According to TM, orthorhombic HfZr5Si3 (space group Amm2) has a volume of 19 Å³ per atom.
At the MACE-MPA-0 (machine-learned potential) level, monoclinic ordered AlAs0.75Sb0.25 (space group Pm) shows a volume of 25 Å³ per atom.
According to SevenNet-0 (machine-learned potential), tetragonal ordered IrIn0.2Ga0.8 (space group P4/mmm) has a volume of 15 Å³ per atom.
At the DFT (PBEsol) level, monoclinic CdS (space group Cm) shows a volume of 25 Å³ per atom. Experimentally, CdS (F-43m) has a volume of 24.81 Å³/atom (diffraction).
At the r2SCAN meta-GGA level, orthorhombic Mg3RuPd2InGe2 (space group Amm2) shows a volume of 17 Å³ per atom.
According to r2SCAN meta-GGA, Ca2BiF (space group P4/nmm) has a volume of 24 Å³ per atom.
At the HSE06 hybrid DFT level, hexagonal Zr6MnSnPb (space group P-6) shows a volume of 22 Å³ per atom.
According to r2SCAN meta-GGA, Sr4Ni4SbAs3N2 (space group P1) has a volume of 20 Å³ per atom.
According to SevenNet-0 (machine-learned potential), Hf2MnIr2NiAl2 (space group P-4m2) has a volume of 15 Å³ per atom.
At the r2SCAN meta-GGA level, monoclinic Sr2Zr3O8 (space group C2/m) shows a volume of 15 Å³ per atom.
At the DFT (PBEsol) level, monoclinic TlAsP2Se6 (space group P21) shows a volume of 26 Å³ per atom.
At the r2SCAN meta-GGA level, monoclinic Cd3Zn3S2Te2Se2 (space group Pm) shows a volume of 26 Å³ per atom.